Calculated properties

W<sub>4</sub>Ta [I4/mmm] / GGA-PBEsol / B<sub>0</sub>: 300 GPa
CuZrHf<sub>4</sub> [P4/mmm] / GGA-PBEsol / B<sub>0</sub>: 113 GPa
Mg<sub>5</sub>Se<sub>2</sub>STe<sub>2</sub> [Cm] / PET-MAD-S 1.6 (machine-learned potential) / B<sub>0</sub>: 44 GPa
Ag<sub>2</sub>GeSn [P4/mmm] / GGA-PBEsol / B<sub>0</sub>: 87 GPa
B<sub>3</sub>N<sub>2</sub>As [R32] / rev-vdW-DF2 / B<sub>0</sub>: 56 GPa
zinc diphosphide [I4<sub>1</sub>22] / PET-MAD-S 1.6 (machine-learned potential) / B<sub>0</sub>: 58 GPa [lab value: ZnP2 (P43212): bulk modulus = 63.6 GPa (by ultrasound, on a single crystal)]
SnZrHfN [P-6m2] / GGA-PBEsol / B<sub>0</sub>: 155 GPa
AlCuPtZr [F-43m] / GGA-PBEsol / B<sub>0</sub>: 169 GPa
GaIn<sub>4</sub>Sb<sub>5</sub> [R3m] / PET-OMat-S (machine-learned potential) / B<sub>0</sub>: 39 GPa
Cd<sub>4</sub>RbP<sub>2</sub>As [R-3m] / BEEF-vdW / B<sub>0</sub>: 36 GPa
W<sub>5</sub>MoNb<sub>6</sub> [Imm2] / GGA-PBEsol / B<sub>0</sub>: 249 GPa
Zr<sub>5</sub>TiC<sub>3</sub> [R3] / GGA-PBEsol / B<sub>0</sub>: 120 GPa
IrTi<sub>3</sub> [Cmcm] / PET-OMAD-S (machine-learned potential) / B<sub>0</sub>: 157 GPa
Al2AsSb [Pmn21] / GGA-PBEsol / B<sub>0</sub>: 61 GPa
Cd<sub>2</sub>Mg<sub>2</sub>Se<sub>3</sub>S [P1] / GGA-PBEsol / B<sub>0</sub>: 24 GPa
ZnHgMgSSe<sub>2</sub> [Cc] / GGA-PBEsol / B<sub>0</sub>: 57 GPa
CuCo<sub>3</sub>Mo<sub>2</sub> [P-6m2] / GGA-PBEsol (remark: doubtful) / B<sub>0</sub>: 229 GPa
InRbCs<sub>2</sub>F<sub>4</sub> [P2/m] / HSE12s / B<sub>0</sub>: 27 GPa
CsRb2P [Fm-3m] / GGA-PBEsol / B<sub>0</sub>: 16 GPa
GaCoGe [F-43m] / LDA / B<sub>0</sub>: 154 GPa
Al<sub>3</sub>GaAs<sub>3</sub>Sb [R3m] / PET-OMat-S (machine-learned potential) / B<sub>0</sub>: 59 GPa
Co<sub>3</sub>FeS<sub>4</sub> [I-42m] / rVV10 / B<sub>0</sub>: 50 GPa
InV<sub>2</sub>Hf<sub>3</sub> [Cmmm] / MACE-MPA-0 (machine-learned potential) / B<sub>0</sub>: 101 GPa
Cd<sub>3</sub>MgTe<sub>2</sub>S<sub>2</sub> [Fmm2] / HSEsol / B<sub>0</sub>: 51 GPa
VCaO<sub>2</sub>H [P4/mmm] / HSE (remark: not the ground state; doubtful) / B<sub>0</sub>: 159 GPa
YZnGa2 [P4/mmm] / GGA-PBEsol / B<sub>0</sub>: 79 GPa
NiAlSb [F-43m] / HISS / B<sub>0</sub>: 124 GPa
Sc<sub>2</sub>CdS<sub>4</sub> [P-42m] / HSE / B<sub>0</sub>: 32 GPa
NbHfVC<sub>3</sub> [P-3m1] / GGA-PBEsol / B<sub>0</sub>: 292 GPa
Hg<sub>2</sub>Cd<sub>2</sub>MgO<sub>5</sub> [P1] / MACE-MPA-0 (machine-learned potential) / B<sub>0</sub>: 93 GPa
Tl3OCl [C2/m] / rVV10 / B<sub>0</sub>: 27 GPa
PtCu<sub>4</sub>Hf [F-43m] / GGA-PBEsol / B<sub>0</sub>: 196 GPa